Computed values

According to PBE, HfN₄Ti₃ (Cmmm) has an atomic volume of 10.2 Å3/atom. At the LDA level, MgLiSn (F-43m) shows a density of states within about 0.2 eV of the Fermi energy of 0.412 states/eV per atom and an avg. Fermi velocity v_F of 8.462 10⁵ m/s. At the WC level, Al₂BaO₆Sn (R32) (at a pressure of 7.5 GPa) (remark: doubtful: the gap is so narrow that the bands may be inverted) shows a directionally averaged hole effective mass (harmonic mean) of 0.936 m_0. According to r²SCAN, CN₃Ta₂V₂ (C2/m) (at the lattice parameters of Ta₂Nb₂CN₃) has a density of states within about 0.2 eV of the Fermi energy of 0.467 states/eV per atom. According to PBEsol, HgPb₅STe₅ (Cm) has a directionally averaged hole effective mass (harmonic mean) of 0.349 m_0. At the rev-vdW-DF2 level, VMoO₅ (vanadyl molybdate) (P4/n) (+2.4% biaxial strain in (001), no Poisson relaxation) shows a density of states within about 0.4 eV of the Fermi energy of 0.241 states/eV per atom, a degree of spin polarisation around E_F of 25.62 %, a largest local magnetic moment (spin contribution) of 0.606 μ_B, a strain energy per atom of 4.351 meV/atom and a mean biaxial stress (tension positive) of 3.191 GPa. Measurements on unstrained VMoO5 (P4/n) find an ordered moment of 0.41 μB (for V, 2 K, neutron powder diffraction). At the LDA level, BiSb₃Se₃Te₃ (R3m) (at a pressure of 4.5 GPa) shows an atomic volume of 26.7 Å3/atom. According to PBE, GeSiTi₂ (Pmmm) (+1.6% axial strain in the [100] direction) has a density of states within about 0.2 eV of the Fermi energy of 0.570 states/eV per atom. At the PBE level, HfSi2O6 (C222) (-1% uniaxial strain along [010]) shows a largest Hf–ligand distance in the first coordination shell of 1.945 Å and an average transverse strain of 0.336 %. According to LDA, S₄SnTi (I4̄) has a directionally averaged hole effective mass (harmonic mean) of 0.706 m_0, a G_H of 12.60 GPa, a Hill Young's modulus E_H of 31.82 GPa, an elastic stiffness coefficient c11 of 30.73 GPa and an elastic stiffness coefficient c12 of 10.84 GPa. According to PBEsol, 2H-WSe2 (P63/mmc) (+4.5% shear strain between [1-100] and [0001]) (remark: doubtful) has an electron band mass of 0.44 m_0. At the MACE-MPA-0 (machine-learned potential) level, CaSi (calcium monosilicide) (F4̄3m) shows an energy relative to the Cmcm phase of 1241 meV/atom.